We ran r²SCAN-L on ScInSe2 [P63/mmc] (-1% biaxial strain in the (0001) plane) and found that its calculated energy gap is 0.40 eV.

Experiment gives unstrained MgSiP2 (chalcopyrite, I-42d) a band gap of 2.34 eV (UV-vis-NIR transmittance). When chalcopyrite MgSiP2 [I-42d] (+2.25% shear strain between [100] and [001]) is calculated with TASK, the calculated energy gap is 2.12 eV.

We ran optB88-vdW on LuScV$_{2}$O$_{8}$ [#82] and found that its calculated energy gap is 2.56 eV.

When MgAl$_{2}$SnAs$_{4}$ [#121] is calculated with r²SCAN+D3(BJ), the calculated energy gap is 1.53 eV.

Experimentally, BaSi2 (orthorhombic BaSi2 type, Pnma) has a band gap of 1.3 eV (300 K, indirect). We ran r²SCAN+SOC on trigonal BaSi$_{2}$ [#164] and found that its calculated energy gap is 0.00 eV.

When Al4N3P [P-43m] is calculated with HSE, the calculated energy gap is 0.61 eV.

We ran rev-vdW-DF2 on MgNi$_{2}$Zn$_{3}$ [#191] and found that its calculated energy gap is 0.00 eV.

When V$_{5}$Al [#65] (lattice fixed to that of Nb$_{5}$Al) is calculated with HSE, the calculated energy gap is 0.00 eV.

When Al$_{2}$Se$_{2}$ClBr [#8] is calculated with HISS+SOC, the calculated energy gap is 4.66 eV.

When Cd$_{2}$HfO$_{4}$ [#12] ((001) plane strained biaxially by +2.25%, remaining dimensions unchanged) is calculated with HSE, the calculated energy gap is 3.02 eV.

We ran r²SCAN on TaSn [#65] and found that its calculated energy gap is 0.00 eV.

We ran HSE on SrAg2Se2 [P-3m1] and found that its calculated energy gap is 1.49 eV.

When Mg$_{2}$CdSe$_{3}$ [#36] is calculated with optB88-vdW, the calculated energy gap is 1.85 eV.

Experimentally, unstrained Si (cubic, Fd-3m) has a band gap of 1.11 eV. We ran MGGAC on Si [#12] ((001) biaxial strain, ε = +1.5%) and found that its calculated energy gap is 0.73 eV.

We ran DD-PBE0+SOC on CaWO$_{4}$ [#13] and found that its calculated energy gap is 5.78 eV.

When Ag$_{2}$SnGeBr$_{6}$ [#146] (-4.5% axial strain in the [0001] direction) is calculated with GGA-PBEsol, the calculated energy gap is 2.02 eV.